Calculated properties

Crystal  Symmetry  System  Functional  Volume [Å³ per atom]  experiment
orthorhombic Sn₄OF₆  P2₁2₁2₁  -  DFT-HSE06  21.2  -
tetragonal Ca₃FeAlHf₂SiO₁₂  I-42d  -  r2SCAN+U  12.2  -
orthorhombic Sr₈Cu₇MgF₃₂  Immm  -  r2SCAN+U  14.1  -
monoclinic Y₃Pt₄Ge₆  P2₁/m  -  DFT-r2SCAN  19.0  -
hexagonal Co₂AsTe₂  P6₃/mmc  -  DFT-PBEsol  18.2  -
beta-Li₂TiO₃  C2/c  -  r2SCAN+rVV10  8.7  volume 8.86 Å³/atom (diffraction)
K2CuP  Cmcm  -  r2SCAN+rVV10  25.4  -
orthorhombic ErAlO₃  Pnma  -  DFT-r2SCAN  10.0  -
Mn7ZnN2  P4/mmm  -  DFT-r2SCAN  12.2  -
chekhovichite (Bi₂Te₂O₅(TeO₃)₂)  -  -  DFT-HSE06  16.0  volume 15.40 Å³/atom (diffraction)
monoclinic Tb₄Cu₄Ga₈H  P2  treated as non-magnetic  DFT-r2SCAN  16.8  -
cubic NaRh₄As₁₂  Im-3  -  r2SCAN+rVV10  18.2  -
triclinic Mg₄ZrN₄  P-1  -  r2SCANh  12.7  -
triclinic LiCa₇(O₂)₈  P1  -  r2SCAN0  12.1  -
CdGaAl3Sb4Se  R3m  -  r2SCAN+rVV10  28.9  -
Mg3P2  Ia-3  no spin  DFT-r2SCAN  21.6  Mg3P2 (Ia-3): volume 21.65 Å³/atom (diffraction)
KAlO2  I-42d  -  r2SCAN+rVV10  14.2  KAlO2 (Pbca): volume 14.35 Å³/atom (diffraction)
orthorhombic Pd₂Al  Cmmm  -  DFT-r2SCAN  14.4  -
orthorhombic Ca₄Au₃Ga  Pmm2  -  DFT-r2SCAN  25.3  -
orthorhombic Cu₉Al₂₇As₁₇NSe₁₈  Pmm2  -  HSEsol  21.4  -
trigonal LaGeSbO₆  P312  -  DFT-HSE06  13.2  -
Sc8In7HfF48  R-3  -  DFT-r2SCAN  15.5  -
monoclinic Ca₅Sb₂Te₂  C2/m  -  DFT-r2SCAN  36.9  -
W2Tc3Al  P4/mmm  -  DFT-r2SCAN  14.8  -